DFT results

SCAN gives Si$_{4}$Ti$_{3}$W (#25) (remark: doubtful: the average over energy may be far from the value at the Fermi level itself, and can even change the other way) a density of states within about 0.2 eV of the Fermi level of 0.445 states/eV per atom.
In the lab, Ni3Fe (Pm-3m) shows an ordered moment of 2.75 μB (for Fe, neutron diffraction). r²SCAN+rVV10 predicts that L12 Ni3Fe (Pm-3m) has a density of states within about 0.2 eV of the Fermi level of 0.585 states/eV per atom, a mean Fermi velocity of 3.960 10⁵ m/s, a spin polarisation near the Fermi level of -58.28 % and a largest spin moment on one atom of 3.137 μB.
PW91 predicts that Ga$_{3}$Pt$_{2}$ (#164) has a density of states within about 0.2 eV of the Fermi level of 0.231 states/eV per atom.
PBEsol predicts that HfTiNbN3 (I4mm) (+1% uniaxial strain along [110], other dimensions held) has a density of states within about 0.2 eV of the Fermi level of 0.385 states/eV per atom, an energy relative to the unstrained cell of 1.811 meV/atom and a uniaxial stress, positive in tension of 6.278 GPa.
rVV10 gives Ga$_{2}$NP (#187) a density of states within about 0.2 eV of the Fermi level of 0.123 states/eV per atom.
PBE predicts that As$_{2}$CCa$_{3}$V (#187) has a density of states within about 0.2 eV of the Fermi level of 0.563 states/eV per atom, a spin polarisation near the Fermi level of 24.54 % and a largest spin moment on one atom of 1.652 μB.
r²SCAN gives rammelsbergite (nickel diarsenide) (#58) ((001) in-plane biaxial strain of +1.6%, no out-of-plane cell relaxation) a density of states within about 0.2 eV of the Fermi level of 0.376 states/eV per atom, an energy relative to the unstrained cell of 6.945 meV/atom and a mean in-plane stress, positive in tension of 4.296 GPa.
LDA predicts that Mo4As3P (C2) (+0.5% biaxial strain in the (100) plane) has a density of states within about 0.2 eV of the Fermi level of 0.667 states/eV per atom, an energy relative to the unstrained cell of 0.988 meV/atom and a mean in-plane stress, positive in tension of 2.200 GPa.
PBEsol predicts that Cu$_{3}$Ru (#12) (at the lattice parameters of CoCu$_{3}$) has a density of states within about 0.2 eV of the Fermi level of 0.514 states/eV per atom and a mean Fermi velocity of 4.141 10⁵ m/s.
rev-vdW-DF2 gives BiTaTe$_{4}$ (#187) ([11$\bar{2}$0] axis strained uniaxially by -1.5%) a density of states within about 0.2 eV of the Fermi level of 0.884 states/eV per atom, an energy relative to the unstrained cell of 0.951 meV/atom and a uniaxial stress, positive in tension of -0.385 GPa.
PBE predicts that GePt$_{2}$Si (#26) ([010] axis strained uniaxially by -4.5%) has a density of states within about 0.2 eV of the Fermi level of 0.242 states/eV per atom, an energy relative to the unstrained cell of 15.38 meV/atom and a uniaxial stress, positive in tension of -6.635 GPa.
PBEsol gives Ge$_{2}$Si$_{3}$Sn (#156) ([0001] axis strained uniaxially by -1%) a density of states within about 0.2 eV of the Fermi level of 0.075 states/eV per atom.
PBE predicts that rock-salt LaS (Fm-3m) has a density of states within about 0.2 eV of the Fermi level of 0.588 states/eV per atom and a mean Fermi velocity of 6.781 10⁵ m/s.
r²SCAN gives niobium dioxide (#225) (under 6 GPa pressure) a density of states within about 0.2 eV of the Fermi level of 1.154 states/eV per atom and a mean Fermi velocity of 1.896 10⁵ m/s.
r²SCAN+D4 gives selenium (#221) a density of states within about 0.2 eV of the Fermi level of 0.462 states/eV per atom and a mean Fermi velocity of 16.75 10⁵ m/s.
PBE gives Fe3Ni3Se4 (Cm) a density of states within about 0.2 eV of the Fermi level of 0.910 states/eV per atom, a spin polarisation near the Fermi level of -43.99 % and a largest spin moment on one atom of 2.621 μB.
SCAN gives NiAs-type platinum monobismuthide (remark: doubtful) a density of states within about 0.2 eV of the Fermi level of 0.443 states/eV per atom.
LDA gives rhenium tetraboride (#71) ((010) in-plane biaxial strain of +2.25%, no out-of-plane cell relaxation) a density of states within about 0.2 eV of the Fermi level of 0.223 states/eV per atom.
r²SCAN gives MoN$_{5}$W$_{4}$ (#187) ([0001] axis strained uniaxially by +0.5%) a density of states within about 0.2 eV of the Fermi level of 0.516 states/eV per atom, an energy relative to the unstrained cell of 0.375 meV/atom and a uniaxial stress, positive in tension of 2.898 GPa.
r²SCAN predicts that LuTaPtZn (P4mm) has a density of states within about 0.2 eV of the Fermi level of 0.634 states/eV per atom and a mean Fermi velocity of 4.024 10⁵ m/s.
rev-vdW-DF2 gives Br$_{2}$ClCsSc (#123) (+0.75% equibiaxial strain in (110)) a density of states within about 0.2 eV of the Fermi level of 0.588 states/eV per atom, an energy relative to the unstrained cell of 0.437 meV/atom and a mean in-plane stress, positive in tension of 0.442 GPa.
PBE gives Si$_{4}$TaTi$_{3}$ (#47) a density of states within about 0.2 eV of the Fermi level of 0.577 states/eV per atom.
PBE predicts that silicon carbide (#187) has a density of states within about 0.2 eV of the Fermi level of 0.287 states/eV per atom, a mean Fermi velocity of 10.90 10⁵ m/s and an energy relative to the P3m1 structure of 1306 meV/atom.
PBE gives Cr$_{2}$Tl (#139) (+3% equibiaxial strain in (001)) a density of states within about 0.2 eV of the Fermi level of 1.048 states/eV per atom, a mean Fermi velocity of 2.725 10⁵ m/s, an energy relative to the unstrained cell of 15.89 meV/atom and a mean in-plane stress, positive in tension of 5.723 GPa.
LDA gives TiReS2Se2 (P-6m2) (on the lattice of NbReS2Se2) a density of states within about 0.2 eV of the Fermi level of 0.582 states/eV per atom.
r²SCAN gives CrN$_{2}$Nb (#25) a density of states within about 0.2 eV of the Fermi level of 0.455 states/eV per atom and a mean Fermi velocity of 2.744 10⁵ m/s.
SCAN predicts that lanthanum monoselenide (#225) (at the lattice parameters of LaS) has a density of states within about 0.2 eV of the Fermi level of 0.504 states/eV per atom and a mean Fermi velocity of 7.978 10⁵ m/s.
r²SCAN gives SbBN2 (P3m1) (at 4 GPa) a density of states within about 0.2 eV of the Fermi level of 0.211 states/eV per atom and a mean Fermi velocity of 4.903 10⁵ m/s.
r²SCAN predicts that FeWZn$_{2}$ (#123) has a density of states within about 0.2 eV of the Fermi level of 0.407 states/eV per atom, a mean Fermi velocity of 5.271 10⁵ m/s, a spin polarisation near the Fermi level of -21.41 % and a largest spin moment on one atom of 2.843 μB.
r²SCAN gives Ti2InS3 (P-3m1) (on the lattice of Zr2InS3) a density of states within about 0.2 eV of the Fermi level of 0.644 states/eV per atom.
r²SCAN gives La$_{2}$O$_{6}$PbSn (#123) (remark: doubtful: the average over energy may be far from the value at the Fermi level itself, and can even change the other way) a density of states within about 0.2 eV of the Fermi level of 1.535 states/eV per atom.
PBEsol predicts that FeMn$_{2}$Ni$_{3}$ (#47) (remark: doubtful) has a density of states within about 0.2 eV of the Fermi level of 1.001 states/eV per atom.